Calculated properties

compound & symmetry & case & method & remark & result & observed \\
\hline
Be4CdTe5 & I-4m2 & (100) surface, 4.1 Å film & HSE06 & - & theoretical E$_g$ (direct) 2.910 eV & - \\
GeS (germanium(II) sulfide) & P6$_3$mc & - & HISS & - & theoretical E$_g$ (direct) 1.508 eV & GeS (Pnma): smallest direct gap = 1.59 eV (single crystal, 295 K, photoreflectance) \\
Pb2Sn2S3Te & P-1 & (100) surface, 6.9 Å film & HISS & doubtful: the cells may differ in a second way, such as a distortion that only some of them made, so their differences needn't come from the stated change & theoretical E$_g$ (direct) 0.307 eV & - \\
Be$_2$ZnSe$_3$ & Cc & - & HSEsol & - & theoretical E$_g$ (direct) 3.721 eV & - \\
hexagonal lanthanum tribromide (0001) surface & P6$_3$/m & film thickness 11.1 Å & r2SCAN+D4 & - & theoretical E$_g$ (direct) 3.423 eV & bulk LaBr3 (P63/m): band gap = 5.9 eV \\
ordered Sn$_{0.5}$Ge$_{0.5}$Se$_{0.5}$Te$_{0.5}$ (11-20) surface & R3m & film thickness 8.4 Å & HSE06@PBE & - & theoretical E$_g$ (direct) 1.343 eV & - \\
ZrAsS (100) surface & Immm & film thickness 3.6 Å & HSE06 & doubtful & theoretical E$_g$ (direct) 0.512 eV & - \\
ordered InP$_{0.5}$Sb$_{0.5}$ (110) surface & I-42d & film thickness 6.6 Å & HSE06 & - & theoretical E$_g$ (direct) 1.177 eV & - \\
Bi$_4$Sb$_2$S$_2$Te$_7$ & P1 & two-dimensional structure, 2 layers thick & HSE06+D3(BJ) & - & theoretical E$_g$ (direct) 0.836 eV & - \\
Ag2In2GeO6 & C2/m & - & HISS & - & theoretical E$_g$ (direct) 2.875 eV; m$_h$* (harmonic average over directions) 1.562 m_e & - \\
Ga5N2P3 & Imm2 & (100) surface, 5.4 Å film & HSE06 & - & theoretical E$_g$ (direct) 1.834 eV & - \\
Pb$_2$CdTe$_3$ (001) surface & Immm & film thickness 6.6 Å & HSE06 & - & theoretical E$_g$ (direct) 0.406 eV & - \\
Sc$_2$InN$_3$ (100) surface & P4/nmm & film thickness 6.4 Å & MS-B86bl & doubtful: the gap is so narrow that the bands may be crossed or inverted & theoretical E$_g$ (direct) 0.123 eV & - \\
RbLi2F3 (rubidium lithium fluoride) & I4/mmm, No. 139 & (100) surface plane, 7.7 Å thin film & r²SCAN & - & theoretical E$_g$ (direct) 6.758 eV & - \\
Ca$_4$PbTe$_5$ (001) surface & I4/mmm & film thickness 15.8 Å & HSE06 & - & theoretical E$_g$ (direct) 1.739 eV & - \\
Al$_2$Ge$_2$O$_7$ (010) surface & P2$_1$/c & film thickness 14.4 Å & HSEsol & - & theoretical E$_g$ (direct) 4.917 eV & - \\
Cs$_4$PtO$_4$ (001) surface & I4/m & film thickness 8.8 Å & HSE06 & - & theoretical E$_g$ (direct) 1.111 eV & - \\
Ca$_2$PtO$_4$ & Pbam & - & HSE06 & - & theoretical E$_g$ (direct) 3.262 eV & - \\
CdGeN$_2$ (cadmium germanium nitride) & Pna2$_1$ & (010) face, film thickness 3.4 Å & HSEsol+SOC & - & theoretical E$_g$ (direct) 2.610 eV & - \\
ScInS$_2$ & - & (11-20)-oriented film, ≈7-Å-thick layer with the outermost S substituted by Te, indices in the ordered crystal's lattice basis & LDA & - & theoretical E$_g$ (direct) 0.776 eV & - \\
ordered In$_{0.8}$Ga$_{0.2}$P (100) surface & I-4 & film thickness 18.3 Å & HSE03 & - & theoretical E$_g$ (direct) 1.649 eV & bulk In0.8Ga0.2P (alloy, F-43m): band gap = 1.54 eV (single crystal, 300 K, direct, absorption) \\
YScN2 & C2/m & - & HSE03 & - & theoretical E$_g$ (direct) 1.463 eV & - \\
FrPbSb (010) surface & C2/m & film thickness 9.2 Å & HISS & - & theoretical E$_g$ (direct) 0.424 eV & - \\
ZnIn$_2$S$_4$ (zinc thioindate) & R3m & two-dimensional structure, 2 layers thick & HSE06+D3(BJ) & doubtful: the k-points may have missed a band edge, or a crossing of bands & theoretical E$_g$ (direct) 0.202 eV & ZnIn2S4 (hexagonal layered, P63mc): band gap = 2.88 eV (few layers, 20 layers, optical absorption) \\
CdSn5Se6 & C2/m & (010) surface, 12.5 Å film & HISS & - & theoretical E$_g$ (direct) 1.499 eV & - \\
YbAgBi (11-20) surface & P6$_3$mc & film thickness 9.6 Å & r²SCAN & doubtful: the gap is so narrow that the bands may be crossed or inverted; 4f levels left out & theoretical E$_g$ (direct) 0.123 eV & - \\
MgMoO$_4$ (magnesium molybdate) & C2/c & two-dimensional structure, 2 layers thick & HSE06+D3 & - & theoretical E$_g$ (direct) 4.770 eV & MgMoO4 (C2/m): optical gap = 4.97 eV (the energy at which the edge's Urbach tails converge, from 100 to 500 K, by optical absorption, on a single crystal) \\
BiSF & P3m1 & sheet, 1 layer & HSE06+D3 & - & theoretical E$_g$ (direct) 2.998 eV & - \\
ordered Cs$_{0.2}$K$_{0.8}$H (100) surface & C2/m & film thickness 11.7 Å & WC & - & theoretical E$_g$ (direct) 2.667 eV & - \\
beta-copper monoiodide & P-3m1 & two-dimensional structure, 2 layers thick & LDA & - & theoretical E$_g$ (direct) 1.671 eV & bulk CuI (F-43m): band gap = 2.95 eV (298 K) \\
MgTiO$_3$ (magnesium titanium trioxide) & P-1 & - & HSE06 & - & theoretical E$_g$ (direct) 5.396 eV & MgTiO3 (R-3): band gap = 3.7 eV (298 K) \\
Ba$_2$MgS$_2$I$_2$ (100) surface & I4/mmm & film thickness 5.0 Å & WC & - & theoretical E$_g$ (direct) 3.127 eV & - \\